First-principles data

r²SCAN+D3(BJ) predicts that Na replacing Ba (site 2 of 2) in Ba3HfSn2O9 (#164) (1 out of 9) has a largest local magnetic moment (spin contribution) of 0.048 Bohr magnetons.
r²SCAN+SOC predicts that Pt substituting for Ru in Sc4RuAg (P4/mmm) (1 in 4) has an energy of substitution of -1.00 eV.
optB88-vdW gives W replacing Cu in wurtz-stannite MgCu2SiS4 (1 out of 8) (remark: doubtful: it includes the strain energy of another functional's geometry) an energy of substitution of 4.61 eV.
HSE gives P substituting for Mg in wolframite-type MgMoO4 (P2/c) (1 in 4) (remark: doubtful: two programs disagree under PBEsol) a calculated largest spacing between adjacent energy levels near the Fermi level of 1.700 eV. In the lab, MgMoO4 (C2/m) shows an optical gap of 4.97 eV (the energy at which the edge's Urbach tails converge, from 100 to 500 K, by optical absorption, on a single crystal).
vdW-DF-C09 predicts that a 2D sheet of LaBr2 (#160) (2L) has an electron work function of 4.18 eV.
TPSS gives a neutral missing Ge atom (8-fold site) in Hf5Ge4 (#193) (36-atom supercell) an electronic DOS in a window of about ±0.4 eV centered on the Fermi energy of 0.482 states/eV per atom.
DFT-LDA predicts that Co5Se8 (#216) (remark: doubtful: it includes the strain energy of another functional's geometry) has a formation enthalpy of -0.36 eV atom⁻¹.
HSE06+D3(BJ) gives VB2F8 (#12) (remark: doubtful) a calculated largest spacing between adjacent energy levels near the Fermi level of 5.138 eV.
HSE12s gives the (100) surface of LaPtPdGa2 (P4/nmm) (4.3 Å film) an electron work function of 3.08 eV.
GGA-PBEsol predicts that a neutral Ge vacancy (4-fold site) in SrRhGe3 (I4mm) (25-atom cell) has an electronic DOS in a window of about ±0.4 eV centered on the Fermi energy of 0.430 states/eV per atom.
GGA-PBEsol predicts that La3YZn3Ga (#160) has a polycrystalline P-wave velocity of 3.789 km s⁻¹, a polycrystalline transverse sound velocity of 2.091 km s⁻¹ and an elastic Debye temperature θD of 239.3 K.
GGA-PBEsol predicts that a (11-20)-oriented surface of SrMg2F6 (#162) (slab thickness = 5.2 Å) has a ⟨dNN⟩ of 1.963 Å, a z_max − z_min of the slab's atomic positions of 4.218 Å and a minimum atomic pair distance r_min of 1.862 Å.